First-principles data

- WTe2, sheet, two layers, parallel, Te over a hollow: LDA (VWN) computed lowest direct bandgap 1.023 eV
- GaS, ultrathin sheet, parallel-stacked bilayer, S on top of S: PBE+D3 valence band maximum below the vacuum level 6.11 eV
- ZrWC (P3m1): GGA-PBEsol average volume per atom 14.1 Å³ per atom
- MoVS2Se2 (P3m1): DFT-LDA DOS within ~0.4 eV of EF 0.406 states/eV per atom, spin polarisation near the Fermi level -5.20 %, highest spin magnetic moment among all atomic sites 0.283 μ_B
- InGaN2 (Cm): PBE0@PBE computed band gap 1.89 eV [experimental value: In0.5Ga0.5N (alloy, wurtzite, P63mc): band gap = 1.75 eV (film, 295 K, optical absorption)]
- W2SSe3 (P3m1): GW (G0W0@PBE) computed band gap 1.19 eV
- BiSbTe3, ultrathin sheet, 180°-twisted bilayer, Te-on-Te stacking: PBE+D3(BJ) bilayer E_bind per unit area 0.236 J m-2
- GaSe, ultrathin sheet, 2L, parallel, top-layer Se over bottom-layer Ga: HSE06@PBE CBM depth below vacuum 3.65 eV
- Sn2Ge2SSeTe2 (Pm), 2:2 superlattice: rev-vdW-DF2 density 5.670 g/cm^3, mean nearest-neighbor separation 2.711 Å, length of lattice vector a 4.627 Å, b-axis lattice constant 4.129 Å, c-axis length 11.48 Å, conventional-cell β 90.25 deg
- Co2Ni2Si3Ge (Pm), 1:1 superlattice: GGA-PBE average distance from Ni to its 10 nearest neighbors 2.527 Å, average distance from Co to its 10 nearest neighbors 2.503 Å
- Hf2S2TeSe (P3m1), 2:2 superlattice: PBE+D3(BJ) DOS within ~0.4 eV of EF 0.168 states/eV per atom
- 3C-AlN: MACE-MPA-0 (machine-learned potential) average volume per atom 10.7 Å³ per atom [experimental value: AlN (P63mc): volume = 10.43 Å³/atom (diffraction)]